Q: What does GW (G0W0 from PBEsol) give for orthorhombic Ca₂ZrSnO₆ in Pmm2?
A: The computed minimum vertical band gap is 4.818 eV.

Q: What does rVV10 give for hexagonal Xe in P6₃/mmc?
A: The computed minimum vertical band gap is 5.730 eV.
Measurements on Xe (Fm-3m) find a band gap of 9.28 eV (experimental value quoted from Haensel et al.).

Q: What does rev-vdW-DF2 give for hexagonal WTe₂ in P6̄m2?
A: The computed minimum vertical band gap is 1.026 eV.

Task: estimate the HSE06 hybrid DFT result for monoclinic RbAg₂AuS₂ in C2/c.
Answer: computed minimum vertical band gap 2.615 eV

Task: estimate the rVV10 result for triclinic C₆H₆B₂F₂O₄ in P1̄.
Answer: computed minimum vertical band gap 2.858 eV

Task: estimate the vdW-DF-cx result for monoclinic Hf₂Ti₂SnS₁₀ in C2/m ((100) biaxial strain, ε = +0.8%).
Answer: computed minimum vertical band gap 0.650 eV

Q: What does PBE0 give for Rb2CuAuCl2Br4 in I4/mmm (at 1 GPa)?
A: The computed minimum vertical band gap is 1.627 eV.

Q: What does DD-RSH-CAM give for trigonal LaLuAl₂O₆ in P3̄m1 (at p = 5 GPa)?
A: The computed minimum vertical band gap is 6.955 eV.

Task: estimate the r2SCAN+D3(BJ)-ATM result for orthopyroxene MgGeO₃.
Answer: computed minimum vertical band gap 3.877 eV
Experimentally, MgGeO3 (Pbca) has an optical gap of 5.68 eV (polycrystal, 295 K, diffuse reflectance).

Q: What does B1WC give for orthorhombic ordered Sn₀.₅Si₀.₅O₂ in Cmmm?
A: The computed minimum vertical band gap is 3.956 eV.

Q: What does MS2 give for InGa7Se7S in P3m1?
A: The computed minimum vertical band gap is 1.317 eV.

Task: estimate the PBEsol0 result for monoclinic B₂PAs in Cm.
Answer: computed minimum vertical band gap 2.746 eV

Q: What does HSE06 hybrid DFT give for rhombohedral Li₆UO₆ in R3̄m ((0001) biaxial strain, ε = +2%)?
A: The computed minimum vertical band gap is 4.051 eV.

Task: estimate the GW (G0W0 from r2SCAN) result for tetragonal Pb₂ZrTiO₆ in P4/mmm.
Answer: computed minimum vertical band gap 2.944 eV and median optical transition energy 7.169 eV

Task: estimate the SCAN result for orthorhombic CsTlCu₂Cl₄ in I222.
Answer: computed minimum vertical band gap 3.087 eV

Task: estimate the HSE06 hybrid DFT result for trigonal YSc₄GaN₆ in P3m1.
Answer: computed minimum vertical band gap 2.183 eV, G_VRH 127.0 GPa, Hill Young's modulus EH 317.0 GPa, elastic stiffness coefficient c11 407.5 GPa, elastic stiffness coefficient c12 127.9 GPa and elastic stiffness coefficient c13 94.17 GPa